First-principles data

| Crystal | Space group | Case | Functional | Remark | Cell volume per atom [Å³ per atom] | experiment |
|---|---|---|---|---|---|---|
| YFeO3 | P63/mmc | +4.5% biaxial strain in the (0001) plane | MACE-MPA-0 (machine-learned potential) | not the ground state | 13.7 | unstrained YFeO3 (Pnma): volume = 11.19 Å³/atom (diffraction) |
| LuInAl2As4 | P4/mmm | - | GGA-PBEsol | - | 20.6 | - |
| CaPbZr2O6 | Pmm2 | - | MACE-MPA-0 (machine-learned potential) | - | 15.0 | - |
| Ta3SbO10 | P4mm | at 9 GPa | PET-MAD-S 1.6 (machine-learned potential) | - | 17.3 | - |
| HfZr2S6 | P-3m1 | -3% biaxial strain in the (0001) plane | DFT-LDA | - | 17.7 | - |
| Ag2Li3F5 | I4/mmm | at 4.5 GPa | DFT-LDA | - | 9.5 | - |
| NbZrVN3 | Fmm2 | - | GGA-PBE | - | 10.8 | - |
| Fe4STe3 | Pmm2 | +2% biaxial strain in the (100) plane | BLYP | doubtful: it relaxed to a cell whose proportions differ from the given one's by over 8% | 25.9 | - |